First-principles data

compound; symmetry; case; theory; remark; result; experimental value
ZrCl3; P63/mcm; Ti substituting for Zr, 16.7% Ti; DFT-LDA; doubtful; "average DOS within approximately ±0.4 eV of the Fermi level 0.302 states/eV per atom; net μ_spin per cell 0.537 μ_B; largest local magnetic moment (spin contribution) 0.413 μ_B"; -
In2Bi; P-6m2; neutral Bi-on-In antisite (14-fold site), 27-atom cell; DFT (r2SCAN); -; average DOS within approximately ±0.4 eV of the Fermi level 0.437 states/eV per atom; -
Al1 B1 N2; Cm, no. 8; -; MACE-MPA-0 (machine-learned potential); -; average volume per atom 9.3 Å^3/atom; -
Al6 Cu1 Ni5(010); Cmmm, no. 65; 12.2 Å thick film; SevenNet-l3i5 (machine-learned potential); -; surface energy 1.53 J m⁻²; -
Ru2GaP; P21; (100) surface, 9.4 Å film; PET-MAD-S 1.6+D3(BJ) (machine-learned potential); -; surface energy 2.64 J m⁻²; -
titanium aluminide (TiAl); P-3m1, no. 164; -; DFT-LDA; -; "average DOS within approximately ±0.2 eV of the Fermi level 0.778 states/eV per atom; Fermi velocity averaged over the Fermi surface 3.626 10⁵ m/s"; -
KFeSe2; C2; neutral Se vacancy, 32-atom cell, from the pure elements; r2SCAN+rVV10; doubtful: it includes the strain energy of another functional's geometry; formation enthalpy 2.11 eV; -
HfTiN2; P-6m2; -; DFT-LDA; -; "average DOS within approximately ±0.2 eV of the Fermi level 0.262 states/eV per atom; Hill-averaged shear modulus GH 169.0 GPa; E_Hill 427.1 GPa; elastic stiffness c11 573.4 GPa; elastic stiffness c12 168.7 GPa; elastic stiffness c13 148.1 GPa"; -
CuAl7; P2/m; neutral C interstitial, 32-atom cell, Al-rich; DFT (PBEsol); -; formation enthalpy 1.42 eV; -
Cd1 O2 Zn1; R3m, no. 160; P incorporated on the O sublattice (next to 3 Cd and 1 Zn), substituted fraction x = 1/14; DFT (PBE); -; "net μ_spin per cell 1.074 μ_B; largest local magnetic moment (spin contribution) 0.267 μ_B"; -
Hf1 Nb2 O8 V1; Pmmm, no. 47; -; DFT (r2SCAN); -; "average DOS within approximately ±0.4 eV of the Fermi level 0.310 states/eV per atom; spin polarization near the Fermi level 75.48 %; largest local magnetic moment (spin contribution) 1.938 μ_B"; -
WO3; P4/nmm; -; PBE0@PBE; -; calculated band gap Eg 2.83 eV; WO3 (P21/c): band gap = 2.76 eV
Sc3Ga2B4Al3N12; P3; -; DFT (PBEsol); -; average volume per atom 9.8 Å^3/atom; -
InGaSe2; P4/mmm; Si substituting for Ga, 25% Si; DFT (PBEsol); -; average DOS within approximately ±0.4 eV of the Fermi level 0.359 states/eV per atom; -
S8 Si2 Sn1 Ti1; P-42m, no. 111; -; LAK; -; calculated band gap Eg 0.77 eV; -
Ca2 H6 Os1(111); Fm-3m, no. 225; 12.4 Å thick film; DFT (PBE); -; conduction band minimum below the vacuum level 1.17 eV; -
Mo2 S3 Se1; P3m1, no. 156; As incorporated on the S sublattice (site 1 of 3), substituted fraction x = 1/12; PBE+D3(BJ); -; "lattice parameter a 3.197 angstrom; c 12.03 angstrom; ⟨dNN⟩ (dopant site, 3-fold coordination) 2.529 angstrom; volume change per atom -0.428 %"; -
C1 I1 Y1; -; Br incorporated on the I sublattice in a sheet, substituted fraction x = 1/8; revPBE; -; average DOS within approximately ±0.4 eV of the Fermi level 0.237 states/eV per atom; -
Pt1 Si1 Ti1; I-4m2, no. 119; Ta incorporated on the Ti sublattice, -0.8% biaxial strain in the (001) plane (indexed on the ordered cell), 6.25% Ta doping; DFT (PBE); doubtful: the moment doesn't fit the electron count, so bands are partly filled on this k-mesh; "net μ_spin per cell 0.770 μ_B; largest local magnetic moment (spin contribution) 0.048 μ_B"; -
fcc Ir; Fm-3m; (001) surface, 3.8 Å film; DFT (PBEsol); -; "mean nearest-neighbour distance 2.576 angstrom; height difference between the highest and lowest nuclei in the film 1.723 angstrom; shortest interatomic distance 2.576 angstrom"; -
Au1 Cu1; C2/m, no. 12; -; PET-MAD-S 1.6 (machine-learned potential); -; average volume per atom 14.8 Å^3/atom; Au1 Cu1 (P4/mmm): volume = 14.39 Å³/atom (diffraction)
InSbTe3; -; sheet; rSCAN; doubtful; ionization energy 5.43 eV; -
Cd13 K1; Fm-3c, no. 226; Mg incorporated on the Cd sublattice (12-fold site), substituted fraction x = 1/26; DFT (PBEsol); -; energy of substitution -0.24 eV; -
Ti3MoCo8; P-4m2; -; DFT (PBEsol); -; "average DOS within approximately ±0.4 eV of the Fermi level 1.508 states/eV per atom; spin polarization near the Fermi level -8.81 %; largest local magnetic moment (spin contribution) 0.376 μ_B"; -